DFT results

Lu2Si2O7 [C2/m, monoclinic], Ir dopant on a Lu site (Ir_{Lu}), 1 in 6 by SevenNet-l3i5 (machine-learned potential) => substitution energy 10.04 eV
Sr3MnNi2O9 [P-3m1, trigonal] by HSE (remark: doubtful: it includes the strain energy of another functional's geometry) => formation energy -1.74 eV/atom
SnGe3 [Imm2, orthorhombic], (010) slab, 20.5 Å film, hydrogen-capped by DFT-LDA => work function 4.29 eV
Y4Zr4BiSb3 [Amm2, orthorhombic] by PET-OMat-S (machine-learned potential) => volume 25.7 Å³/atom
Sr3YZn4 [P4/mmm, tetragonal] by r²SCAN => density of states within about 0.4 eV of the Fermi level 0.646 states/eV per atom
Ni3Ge4 [C2/m] by r²SCAN => formation energy -0.19 eV/atom
CaScCu2Ge2 [P-3m1, trigonal], (11-20) slab, 6.3 Å film by GGA-PBEsol => surface energy 1.48 J/m2
half-Heusler LiZnAs, neutral Li antisite on the Zn site (Li_{Zn}), 48-atom cell by HSE => theoretical widest gap near the Fermi level 1.649 eV, theoretical gap between filled and empty levels 0.000 eV; vs observed: undoped LiZnAs (F-43m): band gap 1.51 eV (300 K, optical absorption edge)
AlGeTe3 [Cmc21, orthorhombic], 2D slab, 2 layers by r²SCAN+rVV10 => density of states within about 0.2 eV of the Fermi level 0.413 states/eV per atom
HgZn4S4Se [Imm2, orthorhombic], (100) slab, 7.8 Å film by HSE => electron affinity 3.78 eV
K5PdO2I [P4/mmm, tetragonal], Ca dopant on a K site (Ca_{K}) (14-fold site), 1 in 20 by r²SCAN => lattice constant a 5.320 Å, lattice constant c 9.071 Å, mean distance from the doped site to its 2 nearest neighbours 2.172 Å, change in volume per atom -1.069 %
Y2IrSi2 [C2/m, monoclinic], (010) slab, 6.3 Å film by HISS => density of states within about 0.2 eV of the Fermi level 0.518 states/eV per atom
InGaZnO4 [R3m, rhombohedral], H dopant on a Ga site (H_{Ga}), 1 in 4 by GGA-PBEsol => substitution energy 5.52 eV
CoGeTe [Pbca, orthorhombic] by M06-SX => theoretical widest gap near the Fermi level 1.177 eV, theoretical gap between filled and empty levels 1.177 eV; vs observed: band gap 0.6 eV (orthorhombic, approximate)
Cs2RbK2CuSb2 [R-3m, rhombohedral], Sr dopant on a Rb site (Sr_{Rb}), 1 in 4 by r²SCAN (remark: doubtful: the result may have an error that comes from the set-up or the analysis) => mean distance from the doped site to its 14 nearest neighbours 4.149 Å
CaAl2O4 [P21/m, monoclinic], Pb dopant on an Al site (Pb_{Al}) (site 1 of 2), 1 in 8 by EV93 => net spin moment of the cell 0.997 μB, largest spin moment on one atom 0.268 μB
Ni2AuSn [I4/mmm, tetragonal], In dopant on a Sn site (In_{Sn}), 1 in 8 by SG4 => density of states within about 0.4 eV of the Fermi level 0.552 states/eV per atom
O3-LiMoO2 by r²SCAN => volume 8.9 Å³/atom
Sc3CP [Cmcm], F substituting for C, 1 in 6 by HSE (remark: doubtful: it includes the strain energy of another functional's geometry) => substitution energy -3.46 eV
RbZnP [P-6m2, hexagonal], Se dopant on a P site (Se_{P}), 1 in 12 by HSE (remark: doubtful: it includes the strain energy of another functional's geometry) => substitution energy -0.06 eV
HfTi4N5 [I4/mmm, tetragonal], (110) slab, 8.6 Å film by AM05 => density of states within about 0.2 eV of the Fermi level 0.471 states/eV per atom
Sr2OBr2 [Ibam], F substituting for O, 1 in 6 by r²SCAN => lattice constant a 7.051 Å, lattice constant b 12.31 Å, lattice constant c 6.320 Å, mean distance from the doped site to its 4 nearest neighbours 2.504 Å, change in volume per atom -0.316 %
RuPtGa2 [P4/mmm, tetragonal], neutral Pt-site vacancy (V_{Pt}), 32-atom cell, from the pure elements by DFT-LDA (remark: doubtful: it includes the strain energy of another functional's geometry) => formation energy 1.40 eV
NaLuSe2 [R-3m, rhombohedral] by PET-OMAD-S (machine-learned potential) => volume 24.3 Å³/atom
CaCuAl [I4/mmm], (100) surface, 8.6 Å film by r²SCAN => work function 3.43 eV
IrRh4Al5 [P4/mmm], (110) surface, 8.4 Å film by HSE03 => work function 4.90 eV
Ag2CoIrTe4 [P2/m, monoclinic] by GGA-PBEsol => volume 25.5 Å³/atom
SrAuP [P213], (110) surface, 9.3 Å film by HSE => theoretical band gap 1.09 eV
TiBi2 [I4/mcm, tetragonal] by MVS => density of states within about 0.2 eV of the Fermi level 0.396 states/eV per atom
ZnAlInSiN4 [I-4, tetragonal] by SevenNet-0+D3(BJ) (machine-learned potential) => energy of mixing from ZnAl2SiN4 and ZnIn2SiN4 in the I-42m structure 0.704 meV/atom
Ti2PBi [P63/mmc, hexagonal], (11-20) slab, 5.4 Å film by r²SCAN+SOC (remark: doubtful: it includes the strain energy of another functional's geometry) => surface energy 1.39 J/m2
CdHgS2 [I-42d], (110) surface, 8.3 Å film by optB88-vdW => ionization energy 5.85 eV